First-principles data

[HSE] orthorhombic ordered Mg0.25Zn0.75S [Pmm2], In incorporated on the Mg sublattice, 1 in 4: calculated largest energy gap near the Fermi level = 2.428 eV, calculated ε(lowest unoccupied) − ε(highest occupied) = 0.274 eV, net μ_spin per cell = 1 μB, largest on-site spin moment = 0.297 μB [experimental value: Mg0.25Zn0.75S (alloy, P63mc): band gap 3.95 eV (film, 300 K, optical transmission)]
[r²SCAN] tetragonal HfZrN2O [I4mm]: calculated largest energy gap near the Fermi level = 2.173 eV, calculated ε(lowest unoccupied) − ε(highest occupied) = 2.173 eV
[r²SCAN] orthorhombic BaSi2, F incorporated on the Si sublattice (site 1 of 3), 3.12% F: calculated largest energy gap near the Fermi level = 0.573 eV, calculated ε(lowest unoccupied) − ε(highest occupied) = 0.573 eV [experimental value: undoped BaSi2 (Pnma): band gap 1.24 eV (diffuse reflectance)]
[HSE] tetragonal Ba2CuWO6 [I4/mmm] (remark: doubtful: a hybrid seldom loses a moment, so this one has probably kept a false state from its start): calculated largest energy gap near the Fermi level = 2.039 eV, calculated ε(lowest unoccupied) − ε(highest occupied) = 0.000 eV, largest on-site spin moment = 0.000 μB
[r²SCAN] ZnGeN2 [R3m], neutral N vacancy (next to 3 Ge and 1 Zn), 28-atom cell: calculated largest energy gap near the Fermi level = 0.748 eV, calculated ε(lowest unoccupied) − ε(highest occupied) = 0.000 eV [experimental value: undoped ZnGeN2 (beta-NaFeO2-type orthorhombic, Pna21): band gap 3.4 eV (powder, UV-vis diffuse reflectance)]
[RS-DDH] kesterite-type Cu2ZnGeS4, W incorporated on the Ge sublattice, 1 in 4: calculated largest energy gap near the Fermi level = 0.933 eV, calculated ε(lowest unoccupied) − ε(highest occupied) = 0.933 eV, net μ_spin per cell = 2 μB, largest on-site spin moment = 1.120 μB [experimental value: undoped Cu2ZnGeS4 (I-4): band gap 2.11 eV (10 K, optical transmission)]
[HISS] orthorhombic ZnGa2SnN4 [Pmm2], vanadium incorporated on the Sn sublattice, 1 in 4 (remark: doubtful): calculated largest energy gap near the Fermi level = 2.125 eV
[HISS] LaAt3, I incorporated on the At sublattice (2-fold site) in a sheet, 1 in 24: calculated largest energy gap near the Fermi level = 2.928 eV, calculated ε(lowest unoccupied) − ε(highest occupied) = 2.928 eV
[DD-PBE0+SOC] triclinic ZnGaAlSe3Te [P1]: calculated largest energy gap near the Fermi level = 2.468 eV, calculated ε(lowest unoccupied) − ε(highest occupied) = 2.468 eV
[GGA-PBEsol] rhombohedral ordered Ba0.5Sr0.5SeO3 [R-3], neutral O self-interstitial, 30-atom cell: calculated largest energy gap near the Fermi level = 3.319 eV, calculated ε(lowest unoccupied) − ε(highest occupied) = 3.319 eV
[HSE] hexagonal Y3CuSiS7 [P63]: calculated largest energy gap near the Fermi level = 2.765 eV, calculated ε(lowest unoccupied) − ε(highest occupied) = 2.765 eV
[mTASK] AlSeAt [C2/m], Sb substituting for Se, 1 in 12: calculated largest energy gap near the Fermi level = 2.782 eV, calculated ε(lowest unoccupied) − ε(highest occupied) = 0.000 eV
[DD-RSH-CAM] trigonal CeTi2O6 [P-31m]: calculated largest energy gap near the Fermi level = 5.096 eV, calculated ε(lowest unoccupied) − ε(highest occupied) = 5.096 eV [experimental value: CeTi2O6 (C2/m): band gap 2.7 eV]
[r2SCANh] monoclinic Ba2LuBiO6 [C2/m], Ge incorporated on the Bi sublattice, 1 in 4: calculated largest energy gap near the Fermi level = 2.640 eV, calculated ε(lowest unoccupied) − ε(highest occupied) = 0.562 eV, net μ_spin per cell = 1 μB, largest on-site spin moment = 0.226 μB
[LDA] orthorhombic NbW2ReSe8 [Imm2]: calculated largest energy gap near the Fermi level = 0.706 eV, calculated ε(lowest unoccupied) − ε(highest occupied) = 0.706 eV
[HSE] orthorhombic LaAuSTe [Pbcm], As incorporated on the S sublattice, 1 in 8: calculated largest energy gap near the Fermi level = 0.994 eV, calculated ε(lowest unoccupied) − ε(highest occupied) = 0.000 eV
[B3LYP] tetragonal Rb2LaNb2O7Cl [P4/mmm]: calculated largest energy gap near the Fermi level = 3.175 eV, calculated ε(lowest unoccupied) − ε(highest occupied) = 3.175 eV
[optPBE-vdW] trigonal Ag6Mo2O7F3Cl [P3m1]: calculated largest energy gap near the Fermi level = 1.639 eV, calculated ε(lowest unoccupied) − ε(highest occupied) = 1.639 eV
[LDA] tetragonal BaWO4, Cs incorporated on the Ba sublattice, 1 in 4: calculated largest energy gap near the Fermi level = 4.559 eV, calculated ε(lowest unoccupied) − ε(highest occupied) = 0.000 eV
[OFR2] rhombohedral Ba2AgO6I [R-3]: calculated largest energy gap near the Fermi level = 0.676 eV, calculated ε(lowest unoccupied) − ε(highest occupied) = 0.676 eV
[r2SCAN+rVV10] trigonal Ba3Mn2WO9 [P-3m1], neutral Mn vacancy, 30-atom cell: calculated largest energy gap near the Fermi level = 0.245 eV, calculated ε(lowest unoccupied) − ε(highest occupied) = 0.126 eV
[r2SCAN+D3(BJ)-ATM] monoclinic ordered Sn0.125Si0.875C [C2]: calculated largest energy gap near the Fermi level = 1.836 eV, calculated ε(lowest unoccupied) − ε(highest occupied) = 1.836 eV
[HSE] tetragonal Na2HgSe2 [I4/mmm], neutral Hg vacancy, 25-atom cell: calculated largest energy gap near the Fermi level = 1.416 eV, calculated ε(lowest unoccupied) − ε(highest occupied) = 0.117 eV, net μ_spin per cell = 2 μB, largest on-site spin moment = 0.504 μB
[HISS] orthorhombic AsS [P212121], Se incorporated on the S sublattice (site 1 of 2), 1 in 16: calculated largest energy gap near the Fermi level = 2.677 eV, calculated ε(lowest unoccupied) − ε(highest occupied) = 2.677 eV [experimental value: undoped AsS (P21/c): band gap 2.4 eV (single crystal, photoconductivity threshold)]